DFT results

Q: What does PET-OMat-S (machine-learned potential) give for Nb6AgHg3 (Amm2)?
A: The bulk modulus is 112 GPa.

Q: What does PBEsol0+SOC give for LuAsO3 (R3m)?
A: The bulk modulus is 85 GPa.

Q: What does SevenNet-0 (machine-learned potential) give for AgZn2GaO4 (I-42m)?
A: The bulk modulus is 118 GPa.

Q: What does DFT-r2SCAN give for SrCd2YTe4 (P2/m)?
A: The bulk modulus is 39 GPa.

Q: What does PET-OMAD-S (machine-learned potential) give for V3Ge (Cmcm)?
A: The bulk modulus is 179 GPa.
Experimentally, V3Ge (Pm-3n) has a bulk modulus of 170 GPa (300 K).

Task: estimate the PET-MAD-S 1.6 (machine-learned potential) result for Hg3CdS2Se2 (Cmm2).
Answer: bulk modulus 50 GPa

Q: What does DFT-HSE06 give for W3Mo3Ni2 (P4mm)?
A: The bulk modulus is 280 GPa.

Task: estimate the MACE-MPA-0 (machine-learned potential) result for V3Mn4Ga (Pmmm).
Answer: bulk modulus 210 GPa